Calculated properties

When KSbS2 (space group C2/c) (+0.75% uniaxial strain along [010]) is calculated with hybrid DFT (HSE06), the calculated band gap is 2.30 eV. As measured, unstrained KSbS2 (C2/c) has a band gap of 1.67 eV (polycrystal, 300 K, database entry flagged as not calculated). We ran hybrid DFT (HSE06) on Sn2LiI5 (space group C2) (+1% strain applied along the [100] axis) and found that its calculated band gap is 1.72 eV.